First-principles data

monoclinic NaTiF5 (C2/c)
functional: DFT (r2SCAN)
volume: 14.5 Å³/atom

cubic SmTm (Fd-3m)
functional: DFT (r2SCAN)
volume: 31.7 Å³/atom

B2 PdAl
functional: r2SCAN+rVV10
volume: 14.1 Å³/atom

ScBe2P2 (P-3m1)
functional: DFT (r2SCAN)
volume: 14.1 Å³/atom

Na3AlF6 (P-31c)
functional: r2SCAN+rVV10
volume: 12.6 Å³/atom
lab value: Na3AlF6 (P21/c): volume 11.75 Å³/atom (diffraction)

cubic CdInBr3 (Pm-3m)
functional: DFT (r2SCAN)
volume: 32.6 Å³/atom

V3N2 (R-3m)
functional: DFT (r2SCAN)
volume: 9.9 Å³/atom

tetragonal NaCuTe (P4/nmm)
functional: r2SCAN+rVV10
volume: 22.1 Å³/atom
lab value: volume 22.73 Å³/atom (diffraction)

orthorhombic NaHgVO4 (Cmcm)
functional: r2SCAN+rVV10
volume: 13.8 Å³/atom

monoclinic Hf3Cl10 (Cm)
functional: r2SCAN+rVV10
volume: 25.3 Å³/atom

cubic AcB6 (Pm-3m)
functional: DFT (r2SCAN)
volume: 10.6 Å³/atom

ScPdAs (F-43m)
functional: r2SCAN+rVV10
volume: 18.7 Å³/atom

orthorhombic KNaTeS2 (Cmc2_1)
functional: DFT (r2SCAN)
volume: 27.2 Å³/atom

chalcopyrite copper gallium disulfide
functional: HSE06+D3
volume: 18.2 Å³/atom
lab value: volume 18.72 Å³/atom (diffraction)

hexagonal SnTaS2 (P6_3/mmc)
functional: vdW-DF-cx
volume: 20.5 Å³/atom
lab value: volume 20.49 Å³/atom (diffraction)

tetragonal Rh4SiP (P4/mmm)
functional: DFT (r2SCAN)
volume: 14.1 Å³/atom

Ti2Fe3Sn (P-3m1)
functional: DFT (r2SCAN)
volume: 14.5 Å³/atom

rhombohedral Zn3AlAsTe3 (R3m)
functional: r2SCAN+rVV10
volume: 26.8 Å³/atom

cubic Ca3AsBr3 (Pm-3m)
functional: HSE06+D3
volume: 28.4 Å³/atom

hexagonal V2BS (P6_3/mmc)
functional: DFT (r2SCAN)
volume: 11.5 Å³/atom

Pb2CdSn2Te5 (R-3m)
functional: r2SCAN+rVV10
volume: 31.8 Å³/atom

SrMg3Ga (P4/nmm)
functional: DFT (r2SCAN)
volume: 25.6 Å³/atom

YIrP (P-6m2)
functional: DFT-PBE
volume: 19.0 Å³/atom

rhombohedral Ca2AlSiH2 (R3m)
functional: r2SCAN+rVV10
volume: 18.5 Å³/atom